| crystal | symmetry | theory | remark | result | lab value |
|---|---|---|---|---|---|
| Cs2Au2Sb | P-3m1, trigonal | r²SCAN | - | mean atomic volume 40 Å³/atom | - |
| RbCoO2 | Pnma, orthorhombic | r²SCAN+U | - | net magnetic moment μ 0.0 μB per atom | - |
| Rb2FeTiO4 | C2221 | r²SCAN+U | - | E_f -2.3 eV per atom | - |
| NbOBr3 | P-42_1m, tetragonal | r²SCAN+rVV10 | - | E_f -1.6 eV per atom | NbOBr3 (phase not stated): formation enthalpy = -178.6 kcal/mol (298 K) |
| LiNiVF7 | C2 | r²SCAN+U | - | calculated min. direct gap 0.88 eV | - |
| CaAgAs | P-62m, hexagonal | r²SCAN | - | mean atomic volume 21 Å³/atom | volume = 21.32 Å³/atom (diffraction) |
| Ba12Cr10O25(BO3)2 | P-6m2 | r²SCAN+U | the magnetic order is undecided | maximum magnetic moment on an individual atom 2.33 μB; saturation magnetisation μ_0M_s 0.01 T; absolute spin polarisation at the Fermi level 24 %; energetic preference for ferromagnetism over the lowest-lying alternative ordering -83 meV per magnetic atom | - |
| Mn4BiSb3 | Pmm2 | r²SCAN | - | net magnetic moment μ 1.9 μB per atom | - |
| Sc5GeSi2 | Cmcm, orthorhombic | r²SCAN | - | E_f -0.8 eV per atom | - |
| TaI5 | P-1, triclinic | r²SCAN+rVV10 | - | E_f -0.5 eV per atom | TaI5 (phase not stated): formation enthalpy = -79.7 kcal/mol (298 K) |
| Ti2TcO6 | P4_2/mnm, tetragonal | r²SCAN+U | - | mean atomic volume 11 Å³/atom | - |
| LiFe2AsO6 | R3 | r²SCAN+U | - | maximum magnetic moment on an individual atom 3.93 μB; saturation magnetisation μ_0M_s 0.00 T; energetic preference for ferromagnetism over the lowest-lying alternative ordering -95 meV per magnetic atom | - |
| W3Te2Br2 | R3, rhombohedral | r²SCAN+D4 | - | net magnetic moment μ 0.0 μB per atom | - |
| Na3Si5B36O12(BO3) | Cm, monoclinic | r²SCAN+rVV10 | - | mean atomic volume 9 Å³/atom | - |
| Li4ScSbO6 | C2 | r²SCAN | - | net magnetic moment μ 0.0 μB per atom | - |
| Cs2NaLaAs2 | P4_2/nmc, tetragonal | HSE | - | calculated min. direct gap 1.95 eV | - |